Computed values

We ran r²SCAN on Pb₂ZrTiO₆ (Fm3̄m) and found that its directional harmonic mean hole mass ⟨1/m_h*⟩⁻¹ is 0.470 m_e. When Ti₂AlN MAX phase (-2.4% biaxial strain in the (0001) plane) is calculated with GGA-PBE, the near-Fermi-level density of states (DOS, window half-width ≈ 0.2 eV) is 0.457 states/eV per atom, the energy difference ΔE with respect to the unstrained lattice is 16.42 meV/atom and the average of the two in-plane principal stresses (tension taken as positive) is -8.698 GPa. When PrBi₂O₄Br (P4/mmm) (on the lattice of PrBi2O4I) is calculated with GGA-PBEsol, the mean NN distance is 2.448 Å and the Br-site bond length averaged over the 20 nearest neighbours is 3.748 Å. We ran r²SCAN+rVV10 on WSTe (R3m) (+1% biaxial strain in the (0001) plane) and found that its computed VBM–CBM gap is 0.72 eV. When Al₂Cu (P3̄m1) (+4.5% biaxial strain in the (11-20) plane) is calculated with WC, the near-Fermi-level density of states (DOS, window half-width ≈ 0.2 eV) is 0.267 states/eV per atom and the average v_F is 10.42 10⁵ m/s. When zinc-blende AlN is calculated with AM05, the energy difference ΔE with respect to the wurtzite phase is 19.89 meV/atom. When HfMoN₂ (P6̄m2) is calculated with revPBE (remark: doubtful), the average v_F is 2.719 10⁵ m/s. When hexagonal close-packed Li is calculated with PET-MAD-S 1.6 (machine-learned potential), the average volume per atom is 21.1 Å3/atom. In experiments on Li (P63/mmc), the volume is 21.34 Å³/atom (78 K, diffraction). When NaPdPSe4 (I4/mcm) (-1.5% biaxial strain in the (100) plane) is calculated with PBE0@PBE, the computed VBM–CBM gap is 2.28 eV. When MnNiP (P6̄2m) (-3.6% biaxial strain in the (0001) plane, other dimensions held) is calculated with GGA-PBE, the computed VBM–CBM gap is 0.00 eV. We ran GGA-PBE on TiBiAl₂O₆ (R32) and found that its near-Fermi-level density of states (DOS, window half-width ≈ 0.2 eV) is 0.312 states/eV per atom, its DOS spin polarization near E_F is 99.87 % and its largest on-site spin moment is 0.938 Bohr magnetons. When CuAu-ordered Ga₂PAs (-2% biaxial strain in the (001) plane) is calculated with SevenNet-0 (machine-learned potential), the average volume per atom is 21.7 Å3/atom.